[WC] nickel monoaluminide (P3m1, no. 156): volume = 13 Å³ per atom; vs experiment: NiAl (Pm-3m): volume 11.96 Å³/atom (diffraction)
[DFT-PBEsol] Ti-Os-Sn compound TiOs2Sn (Fm-3m, no. 225): volume = 15 Å³ per atom
[r2SCAN+SOC] Sr-Au-Zn compound SrAuZn3 (I4mm, no. 107): volume = 21 Å³ per atom
[DFT-PBEsol] ZrPdZnIn (Imm2): volume = 17 Å³ per atom
[GFN1-xTB (tight binding)] Ga3AlPAs3 (R3m), at 2 GPa: volume = 22 Å³ per atom
[DFT-PBEsol] SiGe (Pnnm, no. 58): volume = 21 Å³ per atom
[vdW-DF2] HgSbP (P3m1, no. 156): volume = 35 Å³ per atom
[hybrid DFT (HSE06)] Pt-Ir-Cu compound PtIr2Cu3 (P-6m2, no. 187), biaxial ε∥ = +1.5%, (0001) plane: volume = 14 Å³ per atom
[DFT (LDA)] HgZn2Te3 (Imm2): volume = 29 Å³ per atom
[HISS] La-Sc-Ni-Sn compound LaScNi2Sn2 (P-3m1, no. 164), pressure: 1 GPa: volume = 21 Å³ per atom
[r2SCAN+SOC] Y-Pt-Cu-Al compound Y2PtCuAl4 (Amm2, no. 38): volume = 18 Å³ per atom
[PET-MAD-S 1.6 (machine-learned potential)] In-Ga-Sn compound InGaSn2 (P4/mmm, no. 123): volume = 25 Å³ per atom
[mBEEF] HfNiTi2Si4 (hafnium nickel titanium silicide) (Pm, no. 6): volume = 15 Å³ per atom
[DFT (LDA)] lead telluride (P63/mmc, no. 194): volume = 33 Å³ per atom; vs experiment: PbTe (Fm-3m): volume 33.73 Å³/atom (diffraction)
[hybrid DFT (HSE06)] Nb-Pt-Cu compound NbPtCu4 (F-43m, no. 216), biaxial ε∥ = +1.6%, (110) plane: volume = 13 Å³ per atom
[PET-OMat-S (machine-learned potential)] D022-Mn3Ga (I4/mmm, no. 139), uniaxial strain ε = +1% along [001]: volume = 13 Å³ per atom
[HSE06+D3] chlorotrifluoromethane (Cmc21, no. 36), pressure: 2 GPa: volume = 14 Å³ per atom
[DFT-PBEsol] calcium molybdate (Cmcm, no. 63): volume = 14 Å³ per atom; vs experiment: CaMoO4 (I41/a): volume 12.99 Å³/atom (298 K, diffraction)
[PET-MAD-S 1.6 (machine-learned potential)] HfNb2C2 (hafnium niobium carbide) (Immm, no. 71): volume = 14 Å³ per atom
[DFT (LDA)] In-Zn compound InZn2 (R-3m, no. 166): volume = 19 Å³ per atom
[mBEEF] cobalt pyroarsenate (C2/m, no. 12), pressure: 15 GPa (remark: doubtful: the cell isn't fully relaxed): volume = 11 Å³ per atom; vs experiment: Co2As2O7 (P-1) at ambient pressure: volume 11.81 Å³/atom (295 K, diffraction)
[HISS] Ga2B2N2SbAs (Cm, no. 8): volume = 14 Å³ per atom
[hybrid DFT (HSE06)] Nb-Ru compound NbRu3 (P63/mmc, no. 194): volume = 14 Å³ per atom
[PET-MAD-S 1.6 (machine-learned potential)] SnCdS2 (tin cadmium sulfide) (P-3m1, no. 164): volume = 23 Å³ per atom
[AM05] Sc-Ru-Ni compound Sc2RuNi (P4/mmm, no. 123): volume = 16 Å³ per atom
[r2SCAN-L] ScAl2 (P6/mmm): volume = 18 Å³ per atom
[DFT (r2SCAN)] SrPtTe (strontium platinum telluride) (I41md, no. 109): volume = 27 Å³ per atom
[DFT-PBEsol] In7AlSb8 (F-43m): volume = 34 Å³ per atom
[DFT-PBEsol] Ta-Rh-Pt-Mn compound TaRhPtMn (I-4m2, no. 119): volume = 14 Å³ per atom
[DFT-PBEsol] Rb3I2ClF6 (C2/m, no. 12): volume = 28 Å³ per atom
[TPSSh] MgBi2HfO6 (magnesium bismuth hafnium oxide) (R3, no. 146): volume = 13 Å³ per atom
[DFT (LDA)] Ba-Mg-Ga-Sn compound BaMgGaSn2 (I-4m2, no. 119): volume = 27 Å³ per atom